DFT-HSE06 predicts that Cs₂SrZn₂Se₄(010) in C2/m (slab thickness = 6.3 Å) has a mean NN distance of 2.699 Å, a slab thickness between the outermost nuclei of 4.476 Å and a smallest interatomic separation of 2.251 Å. DFT-r2SCAN predicts that the (001) surface of Fe4Zn3 in I4/mmm (10.0 Å film) has a N(E) within ~0.2 eV of EF of 0.583 states/eV per atom, a DOS spin polarization near EF of -43.11 % and a largest atomic spin magnetic moment of 2.788 μ_B. In the lab, InTe (tetragonal, I4/mcm) shows an electron mass of 0.09 m_e. HSE06+D3 predicts that indium(II) telluride in R3̄m has an electron band mass of 0.10 m_0. r2SCAN+rVV10 gives Al substituting for Mn in TlCuMnSe₂ in I4̄m2 (site fraction 1/5) (remark: not the ground state) a ΔE_sub of 0.6 eV. DFT-r2SCAN predicts that Au substituting for Pt in MgLaPt in P4/nmm (site fraction 1/8) has a ΔE_sub of 0.8 eV. DFT-HSE06 predicts that BaSrCdPBi(100) in Cmc2₁ (slab thickness = 6.9 Å) has a calculated bandgap of 0.6 eV. When TiCo2Ge (Fm-3m) is measured, the saturation moment per atom is 0.485 μB (L2_1 Heusler, 5 K, SQUID magnetometry). DFT-HSE06 gives Heusler TiCo₂Ge a total magnetic moment per atom of 0.5 μB/atom. r2SCAN+SOC gives S substituting for C in VMoC in Pca2₁ (site fraction 1/8) a N(E) within ~0.4 eV of EF of 0.595 states/eV per atom. DFT-r2SCAN predicts that a neutral B vacancy defect (site 1 of 2) in huntite-type TmAl₃B₄O₁₂ (vs. pure elements, 40 atoms/cell) (remark: doubtful: the cell isn't fully relaxed) has a formation energy of 11.7 eV. DFT-HSE06 predicts that Sn substituting for Ga in TiRhPdGa in I4̄m2 (site fraction 1/8) has a N(E) within ~0.4 eV of EF of 0.404 states/eV per atom. AM05 gives MnPd₂In(110) in Fm3̄m (slab thickness = 4.5 Å) a DOS spin polarization near EF of 1.97 % and a largest atomic spin magnetic moment of 4.207 μ_B. DFT-PBEsol predicts that a neutral Ba vacancy defect in BaPd₂Al₅ in Immm (vs. pure elements, 32 atoms/cell) has a formation energy of 3.7 eV. r2SCAN+D4 predicts that the (100) surface of LaInOSe2 in P4/nmm (8.2 Å film) has an electron affinity of 3.0 eV. DFT-HSE06 predicts that Y₆In₂C in Fm3̄m (remark: doubtful: it includes the strain energy of another functional's geometry) has an E_f of -0.5 eV/atom. AM05 gives ZnCdGe₂P₂As₂ in C2 an electron band mass of 0.04 m_0. DFT (LDA) predicts that a nanosheet of ZrSnSe₄ in Cmc2₁ (1-layer slab) has an IP of 5.2 eV. DFT-PBEsol predicts that Mg₃Y₃Zn₂Al(101̄0) in P6̄2m (slab thickness = 13.1 Å) has a N(E) within ~0.2 eV of EF of 0.887 states/eV per atom. DFT-r2SCAN gives Zr substituting for Ta in tantalum(V) oxide in Cmmm (site fraction 1/8) a length of lattice vector a of 3.866 Å, a unit-cell parameter b of 13.14 Å, a lattice constant c of 3.882 Å, an average of the 6 shortest interatomic distances from the doping site of 2.088 Å and a change in cell volume per atom of 1.598 %. MACE-MPA-0 (machine-learned potential) gives LiVTiSe₄ in Cm a GH of 21.33 GPa, an E_Hill of 52.95 GPa, a ν_VRH of 0.241, a polycrystalline longitudinal elastic wave velocity vl of 3.584 km/s, a polycrystalline transverse sound velocity of 2.094 km/s and a θD from elastic constants of 252.4 K. When undoped Cs4PbBr6 (R-3c) is measured, the optical gap is 3.9 eV (Pb2+ A-band transition energy). DFT-r2SCAN predicts that Au substituting for Pb in zero-dimensional perovskite tetracesium lead hexabromide (site fraction 1/4) has a calculated largest gap near EF of 2.546 eV and a calculated ε(lowest unoccupied) − ε(highest occupied) of 0.743 eV. DFT-PBEsol gives NaBGeO₄(100) in I4̄ (slab thickness = 7.2 Å) a surface formation energy of 0.8 J/m^2. DFT-r2SCAN predicts that a neutral Zr vacancy defect (5-fold site) in HfZr₂Pd₄As₄ in P1 (vs. pure elements, 33 atoms/cell) has a formation energy of 3.4 eV. DFT-r2SCAN gives Ni substituting for Al in CaAlSiO4F in C2/c (1 in 6) a net magnetic moment of the simulation cell (spin only) of 3 μ_B and a largest atomic spin magnetic moment of 2.083 μ_B. DFT-HSE06 gives V₈AlGe₂ in C2/m a calculated bandgap of 0.0 eV.